BaSrTi2O6 (#123) by PBE0 -> calculated band gap 3.84 eV [experimental value: Ba0.5Sr0.5TiO3 (alloy, Pm-3m): optical gap = 3.96 eV (film)]
Sn2Te3S (#166), in the Sn2Se3S lattice by HSE06 -> calculated band gap 0.00 eV
cubic perovskite BaTiO3, starting from the Pm-3m structure by HSE06 -> calculated band gap 3.15 eV [experimental value: band gap = 3.41 eV (thermal gap from high-temperature equilibrium conductivity (above 600 C), conductivity minimum vs PO2)]
LaCu4Al8 (#139) by PBE -> calculated band gap 0.00 eV
B2NP (#156) by HSE06 -> calculated band gap 1.07 eV
herzenbergite (SnS), -1.2% (100) biaxial strain by rVV10 -> calculated band gap 0.79 eV [experimental value: unstrained SnS (Pnma): band gap = 1.09 eV]
RuCoNiSi6 (P3m1), -2% uniaxial strain along [1-100] by r²SCAN -> calculated band gap 0.00 eV
SnSSe (P63mc), on the lattice of WSSe by HSE06 -> calculated band gap 0.00 eV [experimental value: SnSSe (alloy, P-3m1): band gap = 1.59 eV (nanostructure, diffuse reflectance)]
Hf2MoN3 (#164), under biaxial strain of +2.4% in the (0001) plane, other dimensions fixed by PBE -> calculated band gap 0.00 eV
SbNbC2 (R3m) by HSE03 -> calculated band gap 0.54 eV
cubic La2O3 (Ia-3) by HSE06@PBE -> calculated band gap 5.14 eV [experimental value: La2O3 (C-form, Ia-3): optical gap = 5.6 eV (film, onset of strong absorption, UV absorption edge)]
SnSiO4 (#3) by PBEsol -> calculated band gap 2.67 eV
Mo4S7Se (#156) by LDA -> calculated band gap 0.59 eV
Hf2ZrTiO8 (#121) by HSE06 -> calculated band gap 5.06 eV
monoclinic GaAlO3 (C2/m), -3% biaxial strain in the (001) plane, other dimensions held by HSE06@PBE -> calculated band gap 5.70 eV [experimental value: GaAlO3 (alloy, R-3c): band gap = 6.45 eV (film, XPS energy-loss onset)]
ZnAl2P2I2 (#5), C2 site ordering, fraction of unlike pairs = 50% by HSE06 -> calculated band gap 1.75 eV